## tetragonal GaAuSrN in P4/nmm, #129
PET-MAD-S 1.6 (machine-learned potential) results
atomic volume: 19.2 Å³ per atom

## cubic InPd2Ti in Fm-3m, #225
r2SCAN+SOC results
calculated band gap E_g: 0.00 eV

## orthorhombic AlGa2ScN4 in Cmmm, #65, +3% biaxial strain in the (010) plane
TPSS results
strain energy E_s: 16.33 meV atom⁻¹
average in-plane stress (tensile positive): 8.607 GPa

## 3R-WSe2 in R3m, +0.5% biaxial strain in the (0001) plane
LDA results
strain energy E_s: 0.683 meV atom⁻¹
average in-plane stress (tensile positive): 1.191 GPa

## tetragonal CrWN in P4/nmm, #129
HSE12s results
atomic volume: 10.3 Å³ per atom

## tetragonal Al2GaPAs2 in I-4m2, #119
PBEsol results
v_t (polycrystal): 3.339 km/s
Debye temperature (elastic): 394.5 K

## tetragonal InAgGeSe4 in I-4, #82, +1% uniaxial strain along [001]
PBEsol results
strain energy E_s: 0.241 meV atom⁻¹
uniaxial tensile stress (negative in compression): 0.307 GPa

## cubic IrNaCs2Cl6 in Fm-3m, #225, +1.6% uniaxial strain along [110], other dimensions held
PET-OMAD-S (machine-learned potential) results
strain energy E_s: 0.822 meV atom⁻¹
uniaxial tensile stress (negative in compression): 0.598 GPa

## trigonal VCdInBr6 in P312, #149
HISS results
magnetic moment per atom: 0.22 μB/atom

## tetragonal AgF in I4/mmm, #139
r2SCAN results
electronic density of states near the Fermi level (within about 0.2 eV): 0.230 states/eV per atom
Fermi velocity averaged over the Fermi surface: 2.016 10⁵ m/s

## Sr2Sc3InO8 in Cm
r2SCANh results
calculated band gap E_g: 4.48 eV

## hexagonal Ga2ZnCuBa2 in P-6m2, #187
HSE06 results
calculated band gap E_g: 0.00 eV

## rhombohedral Lu4Sr3O9 in R3, #146
r2SCAN+D3(BJ) results
mean high-frequency relative permittivity: 3.739
directionally averaged long-wavelength refractive index: 1.933
birefringence n_∥ − n_⊥ relative to the optic axis: 0.028

## rhombohedral AlGa3BP5 in R3m, #160, -1.5% uniaxial strain along [11-20]
HSE06 results
calculated E_g^dir: 1.506 eV
strain energy E_s: 2.008 meV atom⁻¹
uniaxial tensile stress (negative in compression): -2.314 GPa

## MgMo2O4 in Fd-3m
HSE06 results
remark: without LO-TO splitting
highest phonon wavenumber at q = 0 (without LO–TO splitting): 765 cm^-1

## β-Mg2P2O7 in C2/m
optB88-vdW results
atomic volume: 10.9 Å³ per atom
lab value: volume 10.69 Å³/atom (diffraction)